Li$_2$(N$_3$)Cl (Pmc2$_1$)
functional: PBE
magnetic moment: 0.00 μB per atom

Cs$_2$TlMnCl$_6$ (R$\bar{3}$m)
functional: r2SCAN+U
volume: 30.4 Å³ per atom

Lu$_2$Hf$_5$O$_{13}$ (P$\bar{1}$)
functional: r2SCANh
magnetic moment: 0.00 μB per atom

ScTe (P63/mmc)
functional: PBE
density: 5.62 g/cm³
energy above competing phases: 14 meV/atom
cohesive energy: 4.43 eV/atom
states at Fermi level: 0.58 per eV per atom
experimental value: ScTe (hexagonal, P63/mmc): density = 5.65 g/cm³ (298 K)

Li$_3$PdH$_7$ (Cm)
functional: r2SCAN
formation energy: -0.22 eV per atom

Pd$_2$SbSe$_3$ (P2$_1$)
functional: r2SCAN
shear modulus: 21 GPa
Young's modulus: 58 GPa

Ba3Fe2O7 (P3m1)
functional: r2SCAN+U
volume: 17.0 Å³ per atom

CsSnBrCl$_2$ (P4/mmm)
functional: HSEsol
volume: 35.4 Å³ per atom

orthorhombic LuCrO$_3$, transition: Néel
functional: r2SCAN+U fit to orders, Monte Carlo
Néel temperature by the fit to orders: 49 K
experimental value: Néel temperature = 112 K (orthorhombic perovskite, Pnma)

Fe$_2$O$_3$ (Cmc2$_1$)
functional: PBE
largest atomic moment: 3.10 μB
magnetisation: 0.00 T
lead of parallel spins over the best other order: -700 meV per magnetic atom
experimental value: Fe2O3 (α, R-3c): ordered moment = 4.9 μB (for Fe, 4.2 K); Fe2O3 (γ, Fd-3m): saturation magnetisation = 0.5 T (powder, single-domain recording particles)

NaLaO$_2$ (I4$_1$/amd)
functional: HSE06
calculated least direct gap: 4.63 eV

RbMgFeF$_6$ (Ima2)
functional: r2SCAN+U
formation energy: -3.17 eV per atom

Sr3Fe2O5 (Immm), double counting: following, kelvin: 600
functional: PBEsol+DMFT at 600 K, paramagnetic
gap of the paramagnet by DMFT: 1.5 eV
paramagnet's largest lasting local moment along one axis by DMFT: 3.8 μB
largest instantaneous local moment along one axis by DMFT: 3.86 μB

BaAuRuO$_5$ (Cmcm)
functional: PBE, unrelaxed
mean altermagnetic splitting in PBE: 0.010 eV
largest altermagnetic splitting in PBE: 0.05 eV
largest site moment in PBE: 1.11 μB

BeF$_2$ (P6$_3$/mmc)
functional: r2SCAN
magnetic moment: 0.00 μB per atom

Ca$_2$P$_2$Se$_6$ (R$\bar{3}$)
functional: r2SCAN+rVV10
magnetic moment: 0.00 μB per atom

RbTl$_2$VO$_4$ (P2$_1$/m)
functional: r2SCAN+rVV10
volume: 19.3 Å³ per atom

MnV$_4$N$_5$ (Cmcm)
functional: r2SCAN
formation energy: -1.16 eV per atom

SiAs (R3m)
functional: r2SCAN
magnetic moment: 0.00 μB per atom

Ni$_2$ZrGa (R$\bar{3}$m)
functional: r2SCAN
volume: 14.0 Å³ per atom
experimental value: Ni2ZrGa (Fm-3m): volume = 14.21 Å³/atom (diffraction)

Ba$_3$CoFe$_2$O$_9$ (P6$_3$mc)
functional: r2SCAN
volume: 12.5 Å³ per atom

scheelite ScVO$_4$
functional: r2SCAN
magnetic moment: 0.00 μB per atom

Mn5SiC (Cmcm)
functional: r2SCAN
volume: 11.2 Å³ per atom
experimental value: Mn5SiC (Cmc21): volume = 11.16 Å³/atom (diffraction)

Ba$_3$Er$_2$O$_6$ (C2/m)
functional: r2SCAN
volume: 18.4 Å³ per atom

Ca$_2$Fe$_2$Mo$_3$O$_9$ (Cm)
functional: r2SCAN+U
calculated band gap: 1.36 eV

KMnOCl$_2$ (P4/mmm)
functional: r2SCAN+U+rVV10
volume: 18.8 Å³ per atom

CsFe$_2$O$_3$F (P6$_3$22)
functional: PBE
largest atomic moment: 3.16 μB
magnetisation: 0.00 T
lead of parallel spins over the best other order: -666 meV per magnetic atom

ZrSnO$_3$ (C2/m)
functional: PBE
calculated least direct gap: 3.22 eV

NiB$_3$P$_5$ (Pmma)
functional: PBE
density: 3.59 g/cm³
energy above competing phases: 70 meV/atom
cohesive energy: 4.90 eV/atom
states at Fermi level: 0.21 per eV per atom

CoF3 (P21/c)
functional: r2SCAN+U
largest atomic moment: 3.08 μB
magnetisation: 0.00 T
lead of parallel spins over the best other order: -85.6 meV per magnetic atom
experimental value: CoF3 (R-3c): ordered moment = 4.4 μB (for Co, 4.2 K)

MgCr$_2$VS$_6$ (R$\bar{3}$)
functional: r2SCAN+rVV10
formation energy: -1.12 eV per atom

RbMnF$_4$ (P2)
functional: PBE
formation energy: -2.61 eV per atom